Q: What does DFT-PBEsol give for ClF4K (space group I4/mcm)?
A: The average volume per atom is 16.8 A^3/atom.

Q: What does DFT-PBEsol give for LuO7ScSi2 (space group C2)?
A: The incompressibility is 157 GPa.

Task: estimate the MACE-MPA-0 (machine-learned potential) result for C (space group Ia-3).
Answer: average volume per atom 5.5 A^3/atom
When C (Fd-3m) is measured, the volume is 5.67 Å³/atom (283 K, diffraction).

Task: estimate the r2SCAN+D3(BJ) result for TiWO5 (space group I4mm).
Answer: formation energy -2.54 eV atom⁻¹

Q: What does HSE06@PBE give for AsGa5P2Sb2 (space group Cm)?
A: The calculated minimum direct energy gap is 1.094 eV.

Task: estimate the DFT-PBE result for C2TaTi (space group R-3m) (uniaxial [1-100] strain of -2.4%).
Answer: c-axis lattice parameter 15.34 Å, density 9.914 g cm⁻³, mean nearest-neighbor separation 2.171 Å, minimum distance from Ti to its nearest neighbors 2.164 Å, largest Ti–ligand distance in the first coordination shell 2.193 Å and mean strain normal to the load axis 0.537 %

Q: What does DFT (LDA) give for N8Si3Zr3 (space group R3) ((0001) in-plane biaxial strain of -4.5%, no out-of-plane cell relaxation)?
A: The electron effective mass is 1.16 m0.

Q: What does MACE-MPA-0 (machine-learned potential) give for H4TiZr (space group C2/m) (-1% (001) biaxial strain) (remark: doubtful)?
A: The average volume per atom is 8.3 A^3/atom.

Task: estimate the MACE-MPA-0 (machine-learned potential) result for BrClNa2 (space group P4/mmm).
Answer: average volume per atom 23.6 A^3/atom

Task: estimate the DFT (r2SCAN) result for PdTh2 (space group I4/mcm).
Answer: density 11.86 g cm⁻³, mean nearest-neighbor separation 3.073 Å, cell length a 7.328 Å, c-axis lattice parameter 5.951 Å and Pd-site bond length averaged over the 10 nearest neighbours 3.093 Å
Experiment gives it a = 7.33, c = 5.93 Å (CuAl2 type).

Q: What does DFT-PBE give for cubic perovskite Br3PbRb (external pressure of 6 GPa)?
A: The cell length a is 5.597 Å, the density is 5.041 g cm⁻³, the mean nearest-neighbor separation is 3.030 Å, the minimum distance from Rb to its nearest neighbors is 3.958 Å, the largest Rb–ligand distance in the first coordination shell is 3.958 Å and the volumetric change is -18.18 %.

Task: estimate the DFT-PBE result for delafossite AlCuO2 (space group R-3m) (-1.2% (0001) biaxial strain) (remark: without LO-TO splitting).
Answer: highest optical phonon frequency at Γ 738 cm-1
Measurements on unstrained AlCuO2 (delafossite, R-3m) find a highest zone-centre phonon of 767 cm⁻¹ (powder, Raman spectroscopy).

Task: estimate the PET-MAD-S 1.6 (machine-learned potential) result for N3Ti2Zr (space group Immm) (uniaxial [010] strain of -1%).
Answer: strain energy 1.777 meV atom⁻¹ and longitudinal stress in uniaxial tension (+) or compression (−) -5.287 GPa

Q: What does rev-vdW-DF2 give for HfMo2S8W (space group P-6m2)?
A: The formation energy is -1.08 eV atom⁻¹.

Q: What does DFT (LDA) give for Hf3NbS8 (space group I-42m) (remark: doubtful: it includes the strain energy of another functional's geometry)?
A: The formation energy is -1.29 eV atom⁻¹.

Task: estimate the DFT-PBEsol result for cubic BaTiO3 (space group Pm-3m) (+3% uniaxial strain along [111], other dimensions held).
Answer: mean nearest-neighbor separation 2.167 Å, minimum distance from O to its nearest neighbors 2.006 Å and largest O–ligand distance in the first coordination shell 2.006 Å